## titanium vanadium oxide (TiVO4) (space group P-42_1m, No. 113), (100) surface plane, 6.8 Å film
PW91 results
remark: doubtful: it includes the strain energy of another functional's geometry
surface energy per unit area: 0.72 J/m^2

## rubidium palladium bismuth arsenide (Rb2PdBiAs) (space group Amm2, No. 38)
DFT (LDA) results
atomic volume: 31.6 Å^3/atom

## Al4 S2 Se1 Te1, two-dimensional structure
DFT-PBEsol results
remark: doubtful
electron affinity χ: 3.96 eV

## ScZnInO4 (space group R3m), Li substituting for Zn, 14.3% Li
WC results
remark: doubtful
total spin magnetic moment of the cell: 0.154 Bohr magnetons
largest local magnetic moment (spin contribution): 0.014 Bohr magnetons

## indium(001) surface (space group Cmce, No. 64), 7.6 Å film
DFT-PBE results
WF: 3.91 eV
experiment: In (tetragonal, I4/mmm): work function = 4.12 eV

## tetragonal Ba122(100) surface, 5.9 Å film
DFT-PBE results
remark: doubtful
mean nearest-neighbour (NN) spacing: 2.448 Å
slab thickness d between the centres of the outermost atoms: 4.305 Å
shortest nearest-neighbor distance: 2.203 Å

## scheelite-type yttrium orthovanadate(001) surface, 5.6 Å film
DFT-PBEsol results
electron affinity χ: 4.14 eV

## Ga3AsSb2 (space group Imm2), (010) surface, 12.9 Å film
DFT (LDA) results
E_vac − E_VBM: 4.76 eV

## In2AlGaP3As (space group Pm)
PW91 results
remark: doubtful: it includes the strain energy of another functional's geometry
ΔH_mix relative to In2Ga2P3As (R3m) and In2Al2P3As (R3m): 1.168 meV per atom

## cubic BaCl2 (space group Fm-3m), (111) surface, 16.7 Å film
DFT (LDA) results
computed smallest valence-to-conduction band gap at the same k-point: 5.370 eV

## indium monotelluride (space group P-6m2, No. 187), two-dimensional structure, 1 layer
PBE+D3(BJ) results
cleavage energy E_cl: 0.31 J/m^2

## Al2 As1 P1(11-20) surface (space group R3m, No. 160), 7.9 Å film
PET-OMat-S (machine-learned potential) results
surface energy per unit area: 0.76 J/m^2

## Bi1 Sb1 Te3, As atom occupying a Te lattice site (next to 2 Bi and 4 Sb) in a sheet, 16.7% As
RPBE results
computed largest eigenvalue gap in the neighborhood of the Fermi level: 0.561 eV
computed energy separation between the highest filled and lowest empty states: 0.000 eV

## MgZnAl4Se8 (space group F-43m)
DFT-PBEsol results
E_f: -0.87 eV per atom

## GeSiCSn (space group R3m), (11-20) surface, 5.6 Å film
DFT-PBE results
WF: 4.66 eV

## C1 N2 Ta3(010) surface (space group Amm2, No. 38), 4.5 Å film
DFT-r2SCAN results
WF: 4.60 eV

## Al1 Ga1 N1 Sb1 (space group P222_1, No. 17)
DFT-PBEsol results
computed E_g: 0.00 eV

## Hf2 S7 Sn2 Te1 (space group Cm, No. 8), neutral interstitial Te, 24-atom cell
DFT-r2SCAN results
computed energy separation between the highest filled and lowest empty states: 0.000 eV

## Al3 Ga1 N3 P1 (space group P3m1, No. 156)
PBE+D3(BJ) results
electronic density of states near the Fermi level (within about 0.4 eV): 0.064 states/eV per atom

## magnesium zinc sulfide (MgZn3S4) (space group P3m1, No. 156)
PBE+D3(BJ) results
computed E_g: 2.40 eV
experiment: Zn0.75Mg0.25S (alloy, P63mc): band gap = 3.95 eV (film, 300 K, optical transmission)

## indium gallium antimonide (InGaSb2) (space group Pmn2_1, No. 31)
DFT-PBE results
atomic volume: 33.0 Å^3/atom

## cobalt nickel phosphide (Co3Ni3P4) (space group Pmm2, No. 25), neutral vacant Ni site (11-fold site), 30-atom cell
DFT-PBE results
mean outward NN displacement Δr around the defect: -0.016 Å
largest host-atom relaxation distance: 0.056 Å

## Si3C (space group R-3m), P substituting for Si (next to 3 C), 4.17% P
DFT-PBEsol results
electronic density of states near the Fermi level (within about 0.4 eV): 0.246 states/eV per atom

## Ge1 Si1 (space group P3m1, No. 156), neutral vacant Ge site (site 4 of 4), 32-atom cell
GFN1-xTB (tight binding) results
computed energy separation between the highest filled and lowest empty states: 0.000 eV

## WTiO4 (space group I-4m2), (100) surface, 7.8 Å film
PET-OMAD-S (machine-learned potential) results
surface energy per unit area: 1.12 J/m^2

## cadmium mercury telluride (CdHgTe2) (space group P4/mmm, No. 123)
DFT (LDA) results
ρ_calc: 8.945 g/cm³
mean nearest-neighbour (NN) spacing: 2.967 Å
average nearest-neighbor distance around Cd (CN = 6): 2.977 Å
average nearest-neighbor distance around Hg (CN = 6): 2.977 Å

## Ru-Pt-Ni-Al compound Ru2PtNi2Al5 (space group P4/mmm, No. 123), (110) surface plane, 8.5 Å film
DFT-PBEsol results
surface energy per unit area: 1.91 J/m^2

## yttrium scandium nitride (YSc2N3) (space group P-3m1, No. 164)
PET-OMat-S (machine-learned potential) results
E_f: -1.86 eV per atom

## delafossite PdCoO2(11-20) surface, 7.2 Å film
DFT-PBE results
WF: 4.68 eV
experiment: PdCoO2 (R-3m): work function = 7.8 eV (single crystal, (0001) face, scanning tunnelling microscopy)

## boron subphosphide (space group R-3m, No. 166), neutral B-on-P antisite defect, 28-atom cell
r2SCAN0 results
remark: doubtful: a missing or small moment may come from starting with too little spin, or none
computed largest eigenvalue gap in the neighborhood of the Fermi level: 3.122 eV
total spin magnetic moment of the cell: 0.000 Bohr magnetons
largest local magnetic moment (spin contribution): 0.000 Bohr magnetons
experiment: undoped B6P (rhombohedral, R-3m): band gap = 3.4 eV (298 K, indirect)

## Co-Pt compound CoPt (space group Pmma, No. 51), (001) surface plane, 4.6 Å film
AM05 results
electronic density of states near the Fermi level (within about 0.2 eV): 1.230 states/eV per atom
spin polarization ratio near the Fermi energy: -68.47 %
largest local magnetic moment (spin contribution): 1.994 Bohr magnetons

## Al1 B1 N2, (11-20)-oriented slab, about 7 Å thick ({110} on the underlying cubic axes), with Sb for the outermost Al
HSE03 results
E_vac − E_VBM: 5.58 eV